DFT results

Task: estimate the PBEsol result for NbWB (space group Cmcm).
Answer: V/N 13 Å³ per atom

Q: What does r2SCAN+rVV10 give for In₃AgSb₂Se₂ (space group P4̄m2)?
A: The V/N is 31 Å³ per atom.

Task: estimate the r2SCAN+rVV10 result for As₅Se₈ (space group F4̄3m).
Answer: V/N 26 Å³ per atom

Task: estimate the r2SCAN result for weberite strontium pyroantimonate.
Answer: V/N 14 Å³ per atom

Q: What does PBEsol give for Nb₃InN₄ (space group Pm3̄m)?
A: The V/N is 11 Å³ per atom.

Q: What does r2SCAN+rVV10 give for In₂Bi₂Se₅ (space group R3m)?
A: The V/N is 29 Å³ per atom.

Q: What does r2SCAN give for Ti₂Sc₂O₇ (space group C2/m)?
A: The V/N is 13 Å³ per atom.

Q: What does r2SCAN+rVV10 give for Cu2CdSnTeSe3 (space group Cm)?
A: The V/N is 26 Å³ per atom.

Task: estimate the r2SCAN+rVV10 result for Nb₅Sr₄O₁₅ (space group C2/m).
Answer: V/N 13 Å³ per atom

Q: What does r2SCAN give for GeNbO₄ (space group I4₁/amd)?
A: The V/N is 11 Å³ per atom.

Q: What does r2SCAN give for dizinc stannate (space group P4₁22)?
A: The V/N is 12 Å³ per atom.

Task: estimate the r2SCAN result for Ti₂ScN₂ (space group C2/m).
Answer: V/N 12 Å³ per atom

Task: estimate the r2SCAN+U result for WZrO₄ (space group P2/c).
Answer: V/N 12 Å³ per atom

Task: estimate the HSE06 result for SnNa₆Br₈ (space group Fm3̄m).
Answer: V/N 29 Å³ per atom

Task: estimate the r2SCAN+rVV10 result for Be₂GeSiP₄ (space group I4̄).
Answer: V/N 17 Å³ per atom

Q: What does r2SCAN give for Mn₃Hf (space group I4mm)?
A: The V/N is 16 Å³ per atom.

Task: estimate the r2SCAN result for Mo₇B₃ (space group P6₃mc).
Answer: V/N 13 Å³ per atom

Q: What does r2SCAN give for GaZnAu₅ (space group Cmcm)?
A: The V/N is 17 Å³ per atom.

Task: estimate the r2SCAN+rVV10 result for Ga2Sb2Te5 (space group P-3m1).
Answer: V/N 29 Å³ per atom

Task: estimate the r2SCAN result for W₂Si (space group Fddd).
Answer: V/N 14 Å³ per atom

Task: estimate the HSE06 result for bismuth indate (space group Pcca).
Answer: V/N 16 Å³ per atom
When BiInO3 (Pna21) is measured, the volume is 13.99 Å³/atom (diffraction).

Q: What does r2SCAN+rVV10 give for NbSeS (space group P-3m1)?
A: The V/N is 21 Å³ per atom.

Task: estimate the r2SCAN result for V₅Se₄ (space group I4/m) (no spin).
Answer: V/N 16 Å³ per atom

Q: What does r2SCAN give for hexagonal dicobalt germanide (space group P6₃/mmc)?
A: The V/N is 12 Å³ per atom.